Calculated properties

Task: estimate the DFT (r2SCAN) result for K4InBrCl4 (space group Cm, No. 8) ((001)-plane biaxial strain: -1.2%).
Answer: unit-cell parameter a 14.07 Å, b-axis length 6.298 Å, unit-cell edge length c 10.00 Å, density 2.568 g cm⁻³, mean NN distance 3.127 Å and minimum first-shell distance around In 3.149 Å

Q: What does DFT (r2SCAN) give for cubic antiperovskite Ba3SnO?
A: The unit-cell parameter a is 5.467 Å, the density is 5.556 g cm⁻³, the mean NN distance is 2.960 Å, the minimum first-shell distance around O is 2.733 Å and the maximum first-shell O–neighbour separation r_max is 2.733 Å.
When Ba3SnO (Pm-3m) is measured, a = 5.444 Å (single crystal, 295 K, single-crystal XRD).

Task: estimate the DFT-PBEsol result for NbFeIrNi (space group Pmmm, No. 47) (parallel spin alignment).
Answer: unit-cell parameter a 3.691 Å, b-axis length 3.722 Å, unit-cell edge length c 3.779 Å, density 12.79 g cm⁻³ and mean NN distance 2.621 Å

Task: estimate the DFT (r2SCAN) result for V12GeAs3 (space group Fm-3, No. 202).
Answer: unit-cell parameter a 9.436 Å, density 7.183 g cm⁻³ and mean NN distance 2.419 Å